DFT results

Within DFT (PBE), VGe2Sb in R3m, No. 160 is found to have a density of electronic states g(E) within roughly 0.2 eV on either side of the Fermi level of 0.842 states/eV per atom and an average electron speed at the Fermi level of 2.386 10⁵ m/s.
Within SevenNet-0+D3(BJ) (machine-learned potential), 8H-ZnS in P63mc is found to have a V/N of 19.5 Å³/atom. Experimentally, it has a volume of 19.71 Å³/atom (8-layer polytype, diffraction).
ScGe2InTe5 in P3m1, No. 156 (at 2 GPa) was studied in optB88-vdW, where its density of electronic states g(E) within roughly 0.2 eV on either side of the Fermi level equals 0.414 states/eV per atom.
InGa3O6 in Cm, No. 8 (-2% uniaxial strain along [100]) was studied in GLLB-SC (remark: doubtful), where its hole effective mass (harmonic mean over directions) equals 3.906 m₀.